Computed values

When Co3 Cu1 O4 (C2/m) is calculated with r2SCAN+U, the density is 6.49 g/cm³ and the energy above competing phases is 35 meV/atom.

When germanium monosulfide (C2/m) is calculated with r2SCAN+rVV10 with independent particles and HSE06's gap, where absorption reaches 1 per μm (remark: by direct transitions alone, 0.65 eV above the indirect gap), the photon energy at which absorption reaches 1 per μm is 2.12 eV.

When double perovskite La2MgGeO6 is calculated with r2SCAN, averaged at 300 K, the mean hole mass is 1.91 mₑ.

We ran r2SCAN on α-quartz BeF2 (P3121) and found that its volume is 10.8 Å³/atom. Measurements on it find a volume of 11.21 Å³/atom (100 K, diffraction).

When PbSnO3 (R3c) is calculated with r2SCAN, the density is 9.09 g/cm³ and the energy above competing phases is 59 meV/atom. In the lab, PbSnO3 (phase not stated) shows a density of 8.1 g/cm³.

When Mo1 Si1 Tc2 (Fm-3m) is calculated with isotropic Eliashberg theory in PBEsol, the superconducting temperature by isotropic Eliashberg theory is 2.0 K.

When Ba1 Nb4 O6 (P4/mmm) is calculated with r2SCAN+rVV10, the calculated band gap is 0.00 eV.

We ran Boltzmann equation in r2SCAN+rVV10 on BaB2S4 (P4/nbm) (temperature: 300) and found that its mean lattice thermal conductivity at 300 K by the Boltzmann equation in r2SCAN is 8.68 W/(m K).